CuAl2-type FeGe2 by HISS => calculated VBM–CBM gap 0.00 eV [experiment: band gap = 0 eV (metallic, no gap)]
tetragonal FeCo5Al2 in I4/mmm by PBEsol => calculated VBM–CBM gap 0.00 eV
hexagonal GeI2 in P6_3mc by HSE06 => calculated VBM–CBM gap 2.59 eV [experiment: GeI2 (P-3m1): band gap = 2.59 eV (optical measurement)]
orthorhombic Ti3Mo in Imma by rVV10 => calculated VBM–CBM gap 0.00 eV
orthorhombic Ni4V2Ge5 in Ibam by PBEsol => calculated VBM–CBM gap 0.00 eV
monoclinic MnV5B8 in C2, biaxial ε∥ = -1.5%, (100) plane by HSE06 => calculated VBM–CBM gap 0.00 eV
alpha-GeSe, under biaxial strain of +3% in the (001) plane, other dimensions fixed by PBEsol0 => calculated VBM–CBM gap 2.26 eV [experiment: unstrained GeSe (Pnma): band gap = 1.2 eV (optical)]
tetragonal BaCuPS4 in I-4, biaxial ε∥ = +4.5%, (001) plane by r2SCAN => calculated VBM–CBM gap 2.33 eV
triclinic C8H14O4 in P1, biaxial ε∥ = +0.5%, (010) plane by rVV10 => calculated VBM–CBM gap 4.96 eV
tetragonal K2PtBr6 in P4/mnc, biaxial ε∥ = +0.75%, (001) plane by HSE06@PBE => calculated VBM–CBM gap 2.35 eV
monoclinic Ru2Ni2Ge3Si in Pm by LDA => calculated VBM–CBM gap 0.00 eV
triclinic Zn3Hg3S5Se in P1 by HSE06 => calculated VBM–CBM gap 1.56 eV